DFT results

crystal  symmetry  theory  mean atomic volume [Å³ per atom]  measured
kotoite-type trinickel diborate  -  HSE06 hybrid DFT  9  volume 9.07 Å³/atom (diffraction)
CaTiF4  I41/amd  r²SCAN+U  12  -
monoclinic CoTa$_{2}$O$_{6}$ (cobalt(II) tantalate)  #15  r²SCAN+U  12  CoTa2O6 (P42/mnm): volume 11.43 Å³/atom (diffraction)
Rb5Co2S5  P21/m  r2SCAN meta-GGA  32  -